First-principles data

PET-MAD-S 1.6 (machine-learned potential) gives the Zr-Zn-Al compound Zr2ZnAl (I4/mmm, #139) a GH of 46.62 GPa, a Young's modulus E in the Hill approximation of 121.4 GPa, an elastic stiffness c11 of 148.9 GPa, an elastic stiffness c12 of 70.32 GPa, an elastic stiffness c13 of 86.33 GPa and an elastic stiffness c33 of 133.7 GPa.
HSE predicts that ZnZr2N (R3m) has a calculated band gap Eg of 0.00 eV.
GGA-PBEsol gives MgLa2HfO6 (R-3) (remark: doubtful: two programs disagree under PBEsol) an electron effective mass m* of 2.40 m_e.
LDA predicts that CsRbCd2P2 (cesium rubidium cadmium phosphide) (P4mm, #99) (remark: doubtful: it includes the strain energy of another functional's geometry) has a formation energy from the elements of -0.36 eV per atom.
Experiment gives CdS (F-43m) a volume of 24.81 Å³/atom (diffraction). GGA-PBEsol gives CdS (cadmium sulfide) (C2, #5) a volume of 21.9 A^3/atom.
TASK predicts that ScBiSbInO6 (R3, #146) has a calculated band gap Eg of 4.44 eV.
r²SCAN+D3(BJ) gives K2AcLaTe4 (potassium actinium lanthanum telluride) (P2/m, #10) (remark: without LO-TO splitting) a highest-frequency Γ mode without LO–TO splitting of 142 cm^-1.
r²SCAN gives NbTaMo4 (Cmmm) a maximum first-shell Mo–neighbour separation r_max of 2.793 Å.
HSE gives Ba2MgS3 (P-3m1) (on the lattice of Sr2MgS3) (remark: without LO-TO splitting) a highest-frequency Γ mode without LO–TO splitting of 332 cm^-1.
HSE gives CdTiN2 (cadmium titanium nitride) (R-3m, #166) (remark: doubtful: it includes the strain energy of another functional's geometry) a formation energy from the elements of -0.62 eV per atom.
MACE-MPA-0+D3(BJ) (machine-learned potential) gives monoclinic As2Se3 (remark: doubtful: it relaxed to a cell whose proportions differ from the given one's by over 8%) a min. optical phonon freq. at Γ (imag. as negative) of 10.55 cm^-1.
WC gives KC2N2Br (C2/m, #12) a formation energy from the elements of 0.09 eV per atom.
r²SCAN gives Y2AlGaW2O12 (P-3, #147) (lattice fixed to that of Sc2AlGaW2O12) (remark: without LO-TO splitting) a highest-frequency Γ mode without LO–TO splitting of 921 cm^-1.
r²SCAN predicts that Li3GaI4 (lithium gallium iodide) (I4/mmm, #139) has an electron effective mass m* of 0.25 m_e.
r²SCAN gives the Co-Ti-Al compound Co10TiAl (Imm2, #44) (remark: doubtful) a net spin moment of 1.25 μB per atom.
HSE gives In5AlN6 (Pmm2) a calculated Eg^dir of 0.945 eV.
PBEsol+DMFT predicts that VPt2S6 (vanadium platinum sulfide) (C2/m, #12) has a maximum dynamically screened moment of a d shell in the paramagnetic state of 1.087 μB, a highest instantaneous on-site magnetic moment of the d electrons of 1.923 μB and a quasiparticle mass enhancement of 1.977.
r²SCAN predicts that the Ta-Au compound TaAu (P4/mmm, #123) has a formation energy from the elements of -0.04 eV per atom.
PET-OMat-S (machine-learned potential) predicts that InGeSb2 (R-3m) has a volume of 26.8 A^3/atom.
LDA gives Ga5P3Sb2 (Imm2, #44) (remark: doubtful: the gap is so narrow that the bands may be crossed or inverted) a calculated Eg^dir of 0.093 eV.
PET-MAD-S 1.6 (machine-learned potential) predicts that the Au-Ag-Zn compound Au2AgZn (P4/mmm, #123) (under 3 GPa) (remark: without LO-TO splitting) has a highest-frequency Γ mode without LO–TO splitting of 177 cm^-1.
LDA gives SrEuIr4Ge4 (strontium europium iridium germanide) (Cmmm, #65) a calculated band gap Eg of 0.00 eV.
r²SCAN predicts that Li4AgCl5 (lithium silver chloride) (R3m, #160) (+1% strain applied along the [1-100] axis) has a volume of 21.6 A^3/atom.
HSE gives Na2ThAs2 (sodium thorium arsenide) (P-3m1, #164) (+1.2% (11-20) biaxial strain) (remark: without LO-TO splitting) a highest-frequency Γ mode without LO–TO splitting of 194 cm^-1.